Calculated properties

* hexagonal lanthanum lutetium oxide (LaLuO3) (P6_3/mmc, no. 194): TM calculated minimum direct band gap 2.993 eV; vs experiment: LaLuO3 (Pnma): optical gap = 5.6 eV (at an unstated temperature, on a single crystal)
* hexagonal Cs2AgAuTe2 (P-6m2, no. 187): DFT-HSE06 calculated minimum direct band gap 0.235 eV
* monoclinic CsHgBrI2 (P2_1/m, no. 11), (010) face, 10.1 Å film: DFT-HSE06 calculated minimum direct band gap 3.259 eV
* trigonal InGaSeTe (P3m1, no. 156): PBEsol+D3 calculated minimum direct band gap 0.429 eV
* cubic thallium chloride (TlCl) (Fm-3m, no. 225): DFT-HSE06 calculated minimum direct band gap 3.329 eV; vs experiment: TlCl (CsCl structure, Pm-3m): smallest direct gap = 3.41 eV (4.2 K, X6+ to X6-)
* tetragonal BaMgAsF (P4/nmm, no. 129), (100) face, 6.5 Å film: GW (G0W0@r2SCAN) calculated minimum direct band gap 2.684 eV
* tetragonal ordered ZnS0.25Te0.75 (I-42m, no. 121), (100) face, 14.7 Å film: DFT-HSE06 calculated minimum direct band gap 1.724 eV
* KNa2Sb (Fm-3m), (110) surface, 13.6 Å film: DFT-HSE06 calculated minimum direct band gap 0.934 eV; vs experiment: KNa2Sb (cubic, Fm-3m): band gap = 1.0 eV (p-type photocathode)
* tetragonal HfZrN2O (I4mm, no. 107), (100) face, 4.0 Å film: DFT-HSE06 calculated minimum direct band gap 4.418 eV
* cubic TaCoCuAl (F-43m, no. 216): optB86b-vdW (remark: doubtful: the gap is so narrow that the bands may be crossed or inverted) calculated minimum direct band gap 0.690 eV
* hexagonal Al3As2Sb (P6_3mc, no. 186), (10-10) face, 7.1 Å film: DFT-HSE06 calculated minimum direct band gap 1.648 eV
* rhombohedral ordered In0.5Al0.5Sb (R3m, no. 160), (11-20) face, 6.7 Å film: HSE06@PBE calculated minimum direct band gap 0.897 eV
* monoclinic InAlPSb (Cc, no. 9), (010) face, 17.0 Å film: DFT-PBEsol calculated minimum direct band gap 1.177 eV
* Ge6TeSe5 (Cm): PBE0@PBE calculated minimum direct band gap 1.428 eV
* monoclinic BeTlCl3 (C2/m, no. 12): HSEsol calculated minimum direct band gap 5.265 eV
* monoclinic Ba2SbSnP (P2_1/m, no. 11), (010) face, 6.9 Å film: DFT-HSE06 calculated minimum direct band gap 1.282 eV
* YScTe3 (P21/m), (010) surface, 8.4 Å film: DFT-r2SCAN calculated minimum direct band gap 1.259 eV
* cubic HfRu2Ge (Fm-3m, no. 225): DFT-HSE06 calculated minimum direct band gap 0.575 eV
* rhombohedral MgPb3S4 (R-3m, no. 166), (10-10) face, 5.8 Å film: DFT-HSE06 calculated minimum direct band gap 1.300 eV
* monoclinic KAuCl2 (C2/m, no. 12), (100) face, 12.2 Å film: r2SCAN+SOC calculated minimum direct band gap 3.859 eV
* tetragonal AgIn2AsSe2 (I-4m2, no. 119), (100) face, 8.5 Å film: DFT-HSE06 calculated minimum direct band gap 0.518 eV
* strontium metatantalate (SrTa2O6), film, in (010) orientation,, about 8 Å thick (on the ordered crystal's own axes): DFT-HSE06 calculated minimum direct band gap 5.312 eV
* triclinic PdSe6I2 (P-1, no. 2), 2D sheet, 3 layers: EV93 calculated minimum direct band gap 1.117 eV
* monoclinic Sr2ZnO3 (C2/c, no. 15): DFT-PBEsol calculated minimum direct band gap 2.577 eV